Calculated properties

crystal, space group, expt., functional, result
H3Cu2O3Cl, #166, "a = 6.827, c = 14.041 Å (diffraction), density 3.74 g/cm³ (paratacamite)", DFT (r2SCAN), cell parameter a 6.899 Å; lattice constant c 13.75 Å; ρ_calc 3.753 g/cm3; mean NN distance 1.330 Å; min. Cu–1NN distance 1.962 Å; longest center-to-vertex distance in the Cu coordination polyhedron 2.105 Å
MgScGe2, #38, -, DFT (PBEsol), cell parameter a 3.746 Å; lattice parameter b 4.041 Å; lattice constant c 9.974 Å; ρ_calc 4.719 g/cm3; mean NN distance 2.665 Å; min. Sc–1NN distance 2.771 Å